First-principles data

crystal & space group & system & theory & remark & result & measured \\
\hline
beta-magnesium molybdate & - & Ta dopant on a Mo site ($\mathrm{Ta_{Mo}}$) (site 2 of 2), 1/4 substitution & HSE06 & - & cell parameter a 10.28 angstrom; lattice parameter b 9.410 angstrom; cell parameter along the c axis 7.045 angstrom; ⟨d⟩ from the doped site to its 4 NNs 1.843 angstrom; change in average atomic volume 1.090 % & - \\
Sc$_{2}$SbBi & P6$_{3}$/mmc & P dopant on a Sb site ($\mathrm{P_{Sb}}$), x_P = 12.5% & r2SCAN & - & cell parameter a 4.183 angstrom; cell parameter along the c axis 13.74 angstrom; ⟨d⟩ from the doped site to its 6 NNs 2.762 angstrom; change in average atomic volume -1.802 % & - \\
Zr$_{5}$S$_{8}$ & R-3m & Te dopant on a S site ($\mathrm{Te_{S}}$) (4-fold site), 1/32 substitution & r2SCAN & doubtful: the cells may differ in a second way, such as a distortion that only some of them made, so their differences needn't come from the stated change & cell parameter a 7.330 angstrom; cell parameter along the c axis 18.17 angstrom; change in average atomic volume 2.080 % & - \\
Mg$_{3}$Pd$_{4}$Al$_{2}$ & P-3m1 & - & r2SCAN & - & cell parameter a 4.370 angstrom; cell parameter along the c axis 8.375 angstrom & - \\
Sn3SiO8 & Immm & Bi substituting for Sn (site 1 of 2), 1 in 9 & r2SCAN & - & cell parameter a 6.197 angstrom; lattice parameter b 6.555 angstrom; cell parameter along the c axis 6.628 angstrom; ⟨d⟩ from the doped site to its 6 NNs 2.174 angstrom; change in average atomic volume 2.285 % & - \\
PdF$_{4}$ (palladium(IV) fluoride) & Fdd2 & - & r2SCAN & - & cell parameter a 9.159 angstrom; lattice parameter b 9.426 angstrom; cell parameter along the c axis 5.793 angstrom & a = 9.37 Å (296 K, X-ray powder diffraction, on the paper's own axes) \\
Cu6MnWSe8 & P-4m2 & - & r2SCAN & - & cell parameter a 7.901 angstrom; cell parameter along the c axis 5.589 angstrom & - \\
Mo6Cr7 & R-3m & - & PBEsol & - & cell parameter a 4.778 angstrom; cell parameter along the c axis 26.12 angstrom; density 9.066 g/cm^3; average nearest-neighbor distance ⟨d$_{NN}$⟩ 2.485 angstrom; minimum distance between any two atoms 2.372 angstrom & - \\
ScTiPd$_{6}$ & P4/mmm & - & r2SCAN & - & cell parameter a 3.932 angstrom; cell parameter along the c axis 7.867 angstrom & - \\
SrScPt$_{2}$Zn & I-4m2 & - & r2SCAN & - & cell parameter a 4.213 angstrom; cell parameter along the c axis 11.94 angstrom & - \\
pseudobrookite-type magnesium dititanate & - & Se dopant on an O site ($\mathrm{Se_{O}}$) (next to 1 Mg and 3 Ti), 1/30 substitution & HSE06 & - & cell parameter a 3.812 angstrom; lattice parameter b 9.766 angstrom; cell parameter along the c axis 10.00 angstrom; ⟨d⟩ from the doped site to its 4 NNs 2.452 angstrom; change in average atomic volume 3.219 % & - \\
InGa$_{3}$PSb$_{3}$ & P1 & As dopant on a Sb site ($\mathrm{As_{Sb}}$) (next to 3 Ga and 1 In), 1/12 substitution & r2SCAN & - & cell parameter a 4.261 angstrom; lattice parameter b 7.397 angstrom; cell parameter along the c axis 7.432 angstrom; ⟨d⟩ from the doped site to its 4 NNs 2.513 angstrom; change in average atomic volume -1.534 % & - \\
β-gallium monosulfide & P6$_{3}$/mmc & - & r2SCAN+D3(BJ) & - & cell parameter a 3.581 angstrom; cell parameter along the c axis 15.51 angstrom & a = 3.59 Å \\
U3Sb4 & I-43d & - & PBEsol & - & cell parameter a 8.954 angstrom & a = 9.113 Å (body-centred cubic) \\
VPd4Ni3Ge4 & Amm2 & - & PBEsol & - & cell parameter a 3.490 angstrom; lattice parameter b 7.359 angstrom; cell parameter along the c axis 12.81 angstrom & - \\
W2MnB2 & P4/mbm & Fe substituting for Mn, 1 in 6 & r2SCAN & not the ground state & cell parameter a 5.793 angstrom; cell parameter along the c axis 3.153 angstrom; ⟨d⟩ from the doped site to its 4 NNs 2.344 angstrom; change in average atomic volume -0.438 % & - \\
VPtGa & Cmcm & W substituting for V, 1 in 8 & r2SCAN & - & cell parameter a 4.351 angstrom; lattice parameter b 7.587 angstrom; cell parameter along the c axis 5.386 angstrom; ⟨d⟩ from the doped site to its 14 NNs 2.834 angstrom; change in average atomic volume 0.275 % & - \\
YPdAl$_{5}$ & P4/mmm & - & r2SCAN & - & cell parameter a 4.305 angstrom; cell parameter along the c axis 6.877 angstrom & - \\
Al$_{3}$PSb$_{2}$ & P3m1 & - & r2SCAN & - & cell parameter a 4.203 angstrom; cell parameter along the c axis 20.64 angstrom & - \\
YNiGe & Pnma & - & r2SCAN & - & cell parameter a 6.931 angstrom; lattice parameter b 4.209 angstrom; cell parameter along the c axis 7.251 angstrom & a = 6.9, b = 4.203, c = 7.287 Å (Guinier powder X-ray diffraction, on the paper's own axes) \\
Sr$_{2}$ZnO$_{3}$ & C2/c & Al dopant on a Zn site ($\mathrm{Al_{Zn}}$), 1/4 substitution & r2SCAN & - & cell parameter a 5.508 angstrom; lattice parameter b 11.06 angstrom; cell parameter along the c axis 11.96 angstrom; ⟨d⟩ from the doped site to its 4 NNs 1.771 angstrom; change in average atomic volume 0.465 % & - \\
CrN & I4/mmm & Pb substituting for Cr, 1 in 16 & r2SCAN & - & cell parameter a 2.984 angstrom; cell parameter along the c axis 4.197 angstrom; ⟨d⟩ from the doped site to its 6 NNs 2.210 angstrom; change in average atomic volume 4.369 % & - \\
Cu$_{6}$GaO$_{8}$ & I4/mmm & Au dopant on a Cu site ($\mathrm{Au_{Cu}}$), 1/12 substitution & r2SCAN & - & cell parameter a 6.443 angstrom; cell parameter along the c axis 8.974 angstrom; ⟨d⟩ from the doped site to its 4 NNs 2.000 angstrom; change in average atomic volume 2.372 % & - \\
C11b Ti$_{2}$Pd & - & Mn dopant on a Ti site ($\mathrm{Mn_{Ti}}$), 1/18 substitution & r2SCAN & - & cell parameter a 3.100 angstrom; cell parameter along the c axis 9.910 angstrom; ⟨d⟩ from the doped site to its 14 NNs 2.936 angstrom; change in average atomic volume -0.319 % & - \\
orthorhombic silicon(IV) sulfide & - & Cu dopant on a Si site ($\mathrm{Cu_{Si}}$), 1/12 substitution & r2SCAN+D3(BJ) & - & cell parameter a 5.599 angstrom; lattice parameter b 9.250 angstrom; cell parameter along the c axis 5.591 angstrom; ⟨d⟩ from the doped site to its 4 NNs 2.191 angstrom; change in average atomic volume -0.569 % & - \\
PdAu$_{3}$Ag$_{5}$Sn$_{3}$ & P3m1 & - & r2SCAN & - & cell parameter a 3.122 angstrom; cell parameter along the c axis 27.39 angstrom & - \\
V$_{6}$WSi & Pm-3 & Mo dopant on a vanadium site ($\mathrm{Mo_{V}}$), 1/24 substitution & r2SCAN & - & cell parameter a 4.768 angstrom; ⟨d⟩ from the doped site to its 14 NNs 2.786 angstrom; change in average atomic volume 0.603 % & - \\
CsRbAuP & P2$_{1}$/m & S dopant on a P site ($\mathrm{S_{P}}$), 1/8 substitution & r2SCAN & - & cell parameter a 6.380 angstrom; lattice parameter b 6.447 angstrom; cell parameter along the c axis 6.752 angstrom; ⟨d⟩ from the doped site to its 2 NNs 2.546 angstrom; change in average atomic volume -1.287 % & - \\
Sn$_{2}$Mo$_{2}$S$_{5}$Se$_{3}$ & Cm & - & HSE06+D3 & - & cell parameter a 13.20 angstrom; lattice parameter b 3.399 angstrom; cell parameter along the c axis 12.22 angstrom; density 5.166 g/cm^3; average nearest-neighbor distance ⟨d$_{NN}$⟩ 2.445 angstrom; lattice angle β of the conventional cell 104.3 degrees & - \\
CrFCl$_{2}$ & Immm & S dopant on a Cl site ($\mathrm{S_{Cl}}$), 1/16 substitution & r2SCAN+rVV10 & - & cell parameter a 3.357 angstrom; lattice parameter b 3.808 angstrom; cell parameter along the c axis 11.71 angstrom; ⟨d⟩ from the doped site to its 2 NNs 2.319 angstrom; change in average atomic volume 0.089 % & - \\
Ni$_{2}$GaP & - & slab model of the (010) surface, film thickness ~8 Å, plane indexed on the ordered lattice & PBEsol & - & cell parameter a 5.175 angstrom; lattice parameter b 6.788 angstrom; average nearest-neighbor distance ⟨d$_{NN}$⟩ 2.249 angstrom; vertical height h between the lowest and highest atoms 7.960 angstrom & - \\
NbRh & P4/mmm & In dopant on a Nb site ($\mathrm{In_{Nb}}$), 1/16 substitution & r2SCAN & - & cell parameter a 2.861 angstrom; cell parameter along the c axis 3.832 angstrom; ⟨d⟩ from the doped site to its 12 NNs 2.839 angstrom; change in average atomic volume 0.358 % & - \\